Computed values

With GGA-PBEsol, we obtain for LaCoAgSi2 in F222 a net spin moment of 0.2 Bohr magnetons per atom. With DFT-LDA, we obtain for VPtS2Se2 in P3m1 a net spin moment of 0.2 Bohr magnetons per atom. Calculations on Ca1 Ni1 O6 Ru1 in P312 with GGA-PBEsol yield a net spin moment of 0.2 Bohr magnetons per atom. With r²SCAN+rVV10, we obtain for Cu1 F3 in C2/m a net spin moment of 0.5 Bohr magnetons per atom. With HSE06 hybrid DFT, we obtain for F4 Fe1 in Cmmm (+1.5% strain applied along the [100] axis) (remark: not the ground state) a net spin moment of 0.0 Bohr magnetons per atom. Calculations on Mo1 S2 Te2 Ti1 in P$\bar{6}$m2 with DFT-LDA yield a net spin moment of 0.0 Bohr magnetons per atom. With r2SCAN meta-GGA, we obtain for C6 Mn2 N6 Ru1 in P$\bar{3}$1m (remark: not the ground state) a net spin moment of 0.7 Bohr magnetons per atom. With r²SCAN+SOC, we obtain for FePt2Ni in P4/mmm a net spin moment of 1.3 Bohr magnetons per atom. With HSE06 hybrid DFT, we obtain for EuMn2Sb2 in P3m1 a net spin moment of 1.4 Bohr magnetons per atom. Calculations on Co1 Pt8 in I4/mmm ((001) in-plane biaxial strain of -0.75%) with HSE06 hybrid DFT yield a net spin moment of 0.6 Bohr magnetons per atom. Calculations on Co4 Ir1 Mn1 in F$\bar{4}$3m with TM yield a net spin moment of 1.9 Bohr magnetons per atom. Calculations on hexagonal Fe$_{3}$Sn (+0.5% strain applied along the [1$\bar{1}$00] axis) with BLYP yield a net spin moment of 1.8 Bohr magnetons per atom. In experiments on unstrained Fe3Sn (P63/mmc), the saturation moment per atom is 1.7 μB (single crystal, 2 K, SQUID magnetometry). Calculations on Pt2NiGa in P4/mmm (+4.5% shear strain between [001] and [100]) with HSE06 hybrid DFT (remark: doubtful: the cells may be in different spin or electronic states, so their differences needn't come from the stated change) yield a net spin moment of 0.3 Bohr magnetons per atom. Calculations on Mo1 S3 Ta1 Te1 in P3m1 ((0001) in-plane biaxial strain of -1%) with r²SCAN+SOC (remark: doubtful: a missing or small moment may come from starting with too little spin, or none) yield a net spin moment of 0.0 Bohr magnetons per atom. With rMS-RPBEl, we obtain for B2 NiMn in Pm-3m (+3% uniaxial strain along [001]) a net spin moment of 2.3 Bohr magnetons per atom. With HSE06 hybrid DFT, we obtain for Al1 Fe1 in Pm$\bar{3}$m a net spin moment of 1.3 Bohr magnetons per atom.